DFT results

* cubic Ra-Sn compound Ra2Sn in Fm-3m, neutral Sn-on-Ra antisite (Sn_Ra), 24-atom supercell: HISS+SOC (remark: doubtful) theoretical widest gap near the Fermi level 0.387 eV, theoretical gap between filled and empty levels 0.387 eV
* orthorhombic copper bismuth oxide CuBiO2 in Immm, S atom occupying an O lattice site (S_O), 1 out of 16: HSE06 theoretical widest gap near the Fermi level 1.706 eV, theoretical gap between filled and empty levels 1.706 eV
* monoclinic lutetium oxide LuO2 in C2/m, As atom occupying an O lattice site (As_O) (next to 1 O), 1 out of 16: HSEsol theoretical widest gap near the Fermi level 2.175 eV, theoretical gap between filled and empty levels 1.184 eV, net spin moment of the cell 1 μB, largest spin moment on one atom 0.153 μB
* orthorhombic molybdenum tungsten telluride MoW3Te8 in Imm2: rev-vdW-DF2 theoretical widest gap near the Fermi level 0.767 eV, theoretical gap between filled and empty levels 0.767 eV
* beta-yttrium pyrosilicate in C2/m, Sn atom occupying a Si lattice site (Sn_Si), 1 out of 6: LDA theoretical widest gap near the Fermi level 4.207 eV, theoretical gap between filled and empty levels 4.207 eV
* triclinic In4As3Sb in P1, neutral As-on-Sb antisite (As_Sb), 32-atom supercell: B3LYP (remark: doubtful: the k-mesh, or the interpolation on it, may be too coarse) theoretical widest gap near the Fermi level 0.553 eV, theoretical gap between filled and empty levels 0.553 eV
* trigonal radium manganese fluoride Ra2MnF6 in P-3m1, neutral H interstitial (H_i), 27-atom supercell: RS-DDH theoretical widest gap near the Fermi level 6.053 eV, theoretical gap between filled and empty levels 6.053 eV, net spin moment of the cell 16 μB, largest spin moment on one atom 4.642 μB
* rhombohedral scandium chromium aluminum oxide ScCr2AlO6 in R3, neutral Sc monovacancy (V_Sc), 40-atom supercell: PBE0 (remark: doubtful) theoretical widest gap near the Fermi level 2.022 eV
* tetragonal beryllium zinc telluride BeZnTe2 in P-4m2, neutral H interstitial (H_i), 32-atom supercell: r²SCAN+D3(BJ) theoretical widest gap near the Fermi level 0.737 eV, theoretical gap between filled and empty levels 0.737 eV
* monoclinic monocalcium aluminate in P2_1/m: HSE06 theoretical widest gap near the Fermi level 6.907 eV, theoretical gap between filled and empty levels 6.907 eV
* tetragonal Cs2AsBr5 in I4mm, neutral Cs monovacancy (V_Cs), 32-atom supercell: LDA theoretical widest gap near the Fermi level 2.547 eV, theoretical gap between filled and empty levels 0.000 eV
* orthorhombic CuSbS in Pnma: HSE06 theoretical widest gap near the Fermi level 0.710 eV, theoretical gap between filled and empty levels 0.710 eV
* tetragonal cadmium mercury zinc telluride CdHg2ZnTe4 in P-42m, Sb atom occupying a Zn lattice site (Sb_Zn), 1 out of 4: PBEsol theoretical widest gap near the Fermi level 0.414 eV, theoretical gap between filled and empty levels 0.000 eV
* In3Ga2P2Sb3 in C2, neutral P-on-Sb antisite (site 1 of 2), 30-atom cell: GW (G0W0@HSE06) theoretical widest gap near the Fermi level 0.769 eV, theoretical gap between filled and empty levels 0.769 eV
* Cd4Zn4S5Te3 in P3m1, Br substituting for S (site 5 of 5), 1 in 15: HSE06 theoretical widest gap near the Fermi level 0.268 eV, theoretical gap between filled and empty levels 0.000 eV
* titanite-type CaGe2O5 in C2/c, Ir atom occupying a Ca lattice site (Ir_Ca), 1 out of 4: Hartree-Fock theoretical widest gap near the Fermi level 11.27 eV, theoretical gap between filled and empty levels 11.27 eV
* orthorhombic selenium dioxide in Pmc2_1, Pb atom occupying a Se lattice site (Pb_Se) (site 2 of 2), dopant: Pb, 6.25%: DD-r²SCANH+SOC (remark: doubtful) theoretical widest gap near the Fermi level 2.815 eV
* InGa5Se2S4 in Cm: HSE06+D3(BJ) theoretical widest gap near the Fermi level 2.044 eV, theoretical gap between filled and empty levels 2.044 eV
* rhombohedral sodium cadmium tin chloride Na2CdSnCl6 in R3: r²SCAN+rVV10 theoretical widest gap near the Fermi level 3.186 eV, theoretical gap between filled and empty levels 3.186 eV
* cuprite copper(I) oxide: r2SCAN theoretical widest gap near the Fermi level 0.769 eV, theoretical gap between filled and empty levels 0.769 eV [experimental value: band gap 2.17 eV (cuprite)]
* InGaBAs3 in Imm2: evGW0@r²SCAN theoretical widest gap near the Fermi level 0.494 eV, theoretical gap between filled and empty levels 0.494 eV
* rhombohedral LuScB2O6 in R-3: r²SCAN0 theoretical widest gap near the Fermi level 7.808 eV, theoretical gap between filled and empty levels 7.808 eV
* monoclinic lanthanum thallium bismuth selenide LaTl2BiSe4 in P2/m: SCAN0 theoretical widest gap near the Fermi level 1.680 eV, theoretical gap between filled and empty levels 1.680 eV
* orthorhombic WSeTe in Pmmn, Bi atom occupying a Se lattice site (Bi_Se), 1 out of 8: HSE06 theoretical widest gap near the Fermi level 0.595 eV, theoretical gap between filled and empty levels 0.000 eV
* monoclinic thallium chromium sulfide TlCr5S8 in C2/m, neutral Cr monovacancy (V_Cr) (site 3 of 3), 28-atom supercell: B3LYP (remark: not the ground state; doubtful: the k-mesh, or the interpolation on it, may be too coarse) theoretical widest gap near the Fermi level 0.675 eV, theoretical gap between filled and empty levels 0.183 eV
* chalcopyrite copper indium diselenide in I-42d, Ca atom occupying an In lattice site (Ca_In), 1 out of 8: HSE06 theoretical widest gap near the Fermi level 0.847 eV, theoretical gap between filled and empty levels 0.000 eV [experimental value: undoped CuInSe2 (I-42d): band gap 1.04 eV (298 K)]
* monoclinic K3SiTe3 in C2/m: r2SCAN theoretical widest gap near the Fermi level 2.190 eV, theoretical gap between filled and empty levels 2.190 eV
* rhombohedral Zr6CI12 in R-3, neutral H interstitial (H_i), 38-atom supercell: HSE06 theoretical widest gap near the Fermi level 0.670 eV, theoretical gap between filled and empty levels 0.526 eV, net spin moment of the cell 1 μB, largest spin moment on one atom 0.105 μB
* tetragonal zircon BVO in I4_1/amd, In atom occupying a Bi lattice site (In_Bi), 1 out of 8: HSE06 theoretical widest gap near the Fermi level 3.847 eV, theoretical gap between filled and empty levels 3.847 eV
* rutile GeO2 in P42/mnm, Au substituting for Ge, 1 in 16: HISS theoretical widest gap near the Fermi level 2.908 eV, theoretical gap between filled and empty levels 2.908 eV, net spin moment of the cell 1 μB, largest spin moment on one atom 0.488 μB [experimental value: undoped GeO2 (rutile, P42/mnm): band gap 4.68 eV (10 K, optical absorption)]
* orthorhombic silver thioarsenate in Pmn2_1, Re atom occupying an As lattice site (Re_As), 1 out of 4: HSE06 theoretical widest gap near the Fermi level 1.048 eV, theoretical gap between filled and empty levels 1.048 eV, net spin moment of the cell 2 μB
* CsFeS2O8 in P-3: LDA (remark: not the ground state) theoretical widest gap near the Fermi level 2.533 eV, theoretical gap between filled and empty levels 1.110 eV